DFT results

NaScHf2O6 (space group Pmm2), on the lattice of NaLuHf2O6 | DFT (r2SCAN) | calculated band gap 3.56 eV
monoclinic Ga$_{4}$AlP$_{5}$ (space group Cm, monoclinic), -1% biaxial strain parallel to (001) | HSE06@PBE | calculated band gap 2.20 eV
cubic Sr$_{2}$MnVO$_{6}$ (space group Fm$\bar{3}$m, cubic) | DFT (PBEsol) (remark: doubtful) | calculated band gap 0.00 eV
tetragonal Sr$_{2}$NbSnO$_{6}$ (space group I4/m, tetragonal) | WC | calculated band gap 0.00 eV
VTaCSi (space group R3m), +2.4% biaxial strain in the (0001) plane | AM05 | calculated band gap 0.00 eV
trigonal PbCd$_{2}$ZnSe$_{4}$ (space group P3m1, trigonal), under an applied pressure of 6 GPa | DFT (PBE) | calculated band gap 0.94 eV
SrCdO2 (space group P4/mmm) | DFT (r2SCAN) | calculated band gap 0.58 eV
hexagonal cadmium(II) sulfide (space group P6$_{3}$mc, hexagonal), +1% biaxial strain parallel to (10$\bar{1}$0) | HSE06@PBE | calculated band gap 1.98 eV [observed: unstrained CdS (F-43m): band gap = 2.5 eV]
trigonal YScInN$_{3}$ (space group P3m1, trigonal), shear strain of +3% between the [11$\bar{2}$0] and [1$\bar{1}$00] directions | PBE0 | calculated band gap 2.87 eV
monoclinic MgHgSe$_{2}$ (space group Pm, monoclinic), +1% biaxial strain parallel to (001) | HSE06@PBE | calculated band gap 1.32 eV
InAlN2 (space group P3m1), +1.5% uniaxial strain along [0001] | DFT (PBEsol) | calculated band gap 0.52 eV [observed: Al0.5In0.5N (alloy, wurtzite, P63mc): optical gap = 2.56 eV (film, sputtered on sapphire, degenerate n-type 10^20-10^21 cm-3, Burstein-Moss shifted)]
triclinic CuMnO$_{2}$ (space group P$\bar{1}$, triclinic), +4.5% biaxial strain parallel to (001) | DFT (PBEsol) | calculated band gap 0.65 eV
orthorhombic HgZn$_{4}$Se$_{4}$Te (space group Imm2, orthorhombic) | hybrid DFT (HSE06) | calculated band gap 1.31 eV
wurtzite CuI (space group P63mc), -0.8% uniaxial strain along [0001] | DFT-LDA | calculated band gap 1.71 eV [observed: unstrained CuI (F-43m): band gap = 3.0 eV]
tetragonal Li$_{3}$AgCl$_{3}$Br (space group I4mm, tetragonal), -2% axial strain in the [110] direction | PBE+D3(BJ) | calculated band gap 2.46 eV
WSSe, isolated sheet | HSE06@PBE | calculated band gap 2.37 eV
monoclinic SnHf$_{2}$SiO$_{8}$ (space group P2, monoclinic) | HSE06@PBE | calculated band gap 5.43 eV
rhombohedral CaLu$_{2}$ZrCu$_{4}$ (space group R$\bar{3}$m, rhombohedral), -0.75% axial strain in the [0001] direction | DFT (PBE) | calculated band gap 0.00 eV
trigonal Li$_{2}$SnN$_{2}$ (space group P$\bar{3}$m1, trigonal), shear strain of +1.12% between the [0001] and [1$\bar{1}$00] directions | GW (G₀W₀@PBEsol) | calculated band gap 2.97 eV
B6N5Sb (space group P-62m) | GFN1-xTB (tight binding) | calculated band gap 0.27 eV
14H-carborundum, +1.6% biaxial strain parallel to (0001) | PBE0@PBE | calculated band gap 3.25 eV [observed: unstrained SiC (3C): band gap = 2.3 eV (indirect; same value listed for 0 K and room temperature)]
FeTaS2Se2 (space group P-6m2) | DFT-LDA | calculated band gap 0.00 eV
ScOBiS2 (space group P4/nmm) | hybrid DFT (HSE06) (remark: doubtful: the k-points may have missed a band edge, or a crossing of bands) | calculated band gap 1.15 eV
trigonal InGaSe$_{2}$ (space group P3m1, trigonal), +3% axial strain along [11$\bar{2}$0] at fixed cross-section | rev-vdW-DF2 (remark: doubtful: the gap is so narrow that the bands may be crossed or inverted) | calculated band gap 0.05 eV